First-principles data

At the rVV10 level, AsMnSe4 in P-1, triclinic shows a magnetization M of 0.39 μ_B/atom.
At the r2SCAN+D4+SOC level, cinnabar (HgS) (ε_biax = +1.6% in the (11-20) plane) shows an average volume per atom of 24.9 Å^3/atom. In experiments on unstrained HgS (P3221), the volume is 23.55 Å³/atom (diffraction).
At the PBEsol level, In5As2Sb3 in R3m (+1.5% biaxial strain in the (11-20) plane, other dimensions held) shows a strain energy of 4.682 meV per atom and an avg. in-plane stress (+ = tension) of 1.523 GPa.
According to HSE06, AsCa2ClI2Mg in Pm, monoclinic has an E_f of -1.45 eV/atom.
At the PBEsol level, alpha-AsRh2 (remark: without LO-TO splitting) shows an ω_max(Γ) of 252 cm-1.
At the HSE06 level, InAlP2 in P-4m2 shows a computed direct band gap of 2.163 eV. Experiment gives Al0.5In0.5P (alloy, F-43m) a smallest direct gap of 2.69 eV (film, 5 K).
According to LDA, Ag7Sn in Fm-3m, cubic (ε_biax = +1.5% in the (111) plane) has an average volume per atom of 17.0 Å^3/atom.
At the r2SCAN level, Fe6ZnSi in P4/mmm (remark: doubtful: it relaxed to a cell whose proportions differ from the given one's by over 8%) shows a D(E) averaged from about 0.2 eV below to about 0.2 eV above EF of 0.498 states/eV per atom, a spin polarisation of the electronic states near the Fermi level of -28.30 %, a Voigt–Reuss–Hill shear modulus of 60.96 GPa, a modulus of elasticity (Hill average) of 163.9 GPa, an elastic stiffness constant C11 of 233.3 GPa and an elastic stiffness constant C12 of 138.6 GPa.
According to MS1, A15 V3Sn in Pm-3n (+1% biaxial strain in the (001) plane) has an average volume per atom of 15.3 Å^3/atom. When unstrained V3Sn (Pm-3n) is measured, the volume is 15.23 Å³/atom (diffraction).
According to r2SCAN+D3(BJ), CrIrS in Cmcm, orthorhombic has an E_f of -0.32 eV/atom.
At the mBEEF level, C4Si3Zr in R3m, rhombohedral shows an E_f of -0.17 eV/atom.
At the PBEsol level, Al2Fe3Pb in P-3m1, trigonal shows a bulk modulus B of 173 GPa.
According to PBEsol, Li4RaSb2 in R-3m, rhombohedral (ε_biax = +0.5% in the (0001) plane) (remark: without LO-TO splitting) has an ω_max(Γ) of 358 cm-1.
According to WC, NiAs-type AlAs ([0001] axis strained by +2%, remaining dimensions unchanged) has a D(E) averaged from about 0.2 eV below to about 0.2 eV above EF of 0.225 states/eV per atom and a mean Fermi velocity ⟨vF⟩ of 6.276 10⁵ m/s.
According to HISS, S3Sb2 in P21/m, monoclinic (fixed Sb2Se3 cell) has a computed E_gap of 1.52 eV. When unstrained S3Sb2 (Pnma) is measured, the band gap is 1.78 eV (direct).
At the HSE06 level, AuI2Rb3 in I4/mmm, tetragonal shows a computed direct band gap of 3.510 eV, a Voigt–Reuss–Hill shear modulus of 4.97 GPa, a modulus of elasticity (Hill average) of 12.70 GPa, an elastic stiffness constant C11 of 15.90 GPa, an elastic stiffness constant C12 of 9.91 GPa and an elastic stiffness constant C13 of 3.02 GPa.